| Compound | Space group | experiment | Method | Volume [A^3/atom] |
|---|---|---|---|---|
| copper pyrovanadate | C2, no. 5 | Cu2V2O7 (Fdd2): volume = 12.71 Å³/atom (diffraction) | r2SCAN+U+rVV10 | 12.8 |
| Na₁₁TlRh₆F₃₆ | P3, no. 143 | - | r2SCAN | 13.2 |
| TlBa2TaO6 | R-3 | - | r2SCAN | 15.0 |
| HoNiSi₂ | Cmcm, no. 63 | - | r2SCAN | 15.9 |
| ZnGa₂SiAs₄ | I4̄2m, no. 121 | - | HSE06 | 22.3 |
| MgBeTe₂ | Pna2₁, no. 33 | - | r2SCAN+rVV10 | 27.5 |
| orthorhombic bismuth tantalate | - | volume = 13.72 Å³/atom (diffraction) | r2SCAN | 13.9 |
| magnesium tantalate | Pbcn, no. 60 | MgTa2O6 (P42/mnm): volume = 11.38 Å³/atom (diffraction) | r2SCAN | 11.3 |
| Ti₂Co | I4/mmm, no. 139 | Ti2Co (Fd-3m): volume = 12.70 Å³/atom (diffraction) | r2SCAN | 14.4 |
| Lu₆Y₆Ni₂CuGa₃Ge₆ | P2₁/m, no. 11 | - | r2SCAN | 21.9 |
| Sc₄Te₃Se | Cmmm, no. 65 | - | r2SCAN | 24.2 |
| FeGa(AsO₄)₂ | C2, no. 5 | - | r2SCAN+U | 15.4 |
| Ta2Co2AlSb | I-42d | - | r2SCAN | 16.4 |
| TaSi₂N₄ | P6₃/mmc, no. 194 | - | r2SCAN | 10.8 |
| LaScPd | Amm2 | - | r2SCAN | 25.1 |
| Si2S3 | R-3 | - | optB86b-vdW | 22.7 |
| Ge₂SeS | R3m, no. 160 | - | r2SCAN+rVV10 | 21.7 |
| LaAg₃₅ | P6̄m2, no. 187 | - | r2SCAN | 17.9 |
| Ba₃AlO₃NH₂ | Fmm2, no. 42 | - | r2SCAN+rVV10 | 15.4 |
| potassium hydroxide | Cmcm, no. 63 | KOH (P21/c): volume = 14.04 Å³/atom (diffraction) | r2SCAN | 14.6 |
| Mg₃IrO₆ | Ia3̄, no. 206 | - | r2SCAN | 10.7 |
| Ti₂MoCu | P4/mmm, no. 123 | - | r2SCAN | 15.1 |
| Pt13Ag13B | R3 | - | r2SCAN | 15.9 |
| LiInF4 | Pbcn | - | r2SCAN | 13.9 |
| bismuth(III) sulfide | R3̄m, no. 166 | Bi2S3 (Pnma): volume = 25.35 Å³/atom (diffraction) | r2SCAN+D4 | 26.4 |
| LiIrPd3Zn3 | R-3m | - | r2SCAN | 13.5 |
| Hf₂OsCd | P4/nmm, no. 129 | - | r2SCAN | 19.3 |
| Tl₂Pb₂O₃ | R3̄m, no. 166 | - | vdW-DF3-opt2 | 20.3 |
| Hf₆RuSb₂ | P6̄2m, no. 189 | - | r2SCAN | 21.0 |
| lutetium scandate | P6₃cm, no. 185 | - | r2SCAN0 | 12.8 |
| NaSrP | P-62m | - | r2SCAN | 25.4 |
| Zr₈ON₈ | R3m, no. 160 | - | r2SCAN | 12.1 |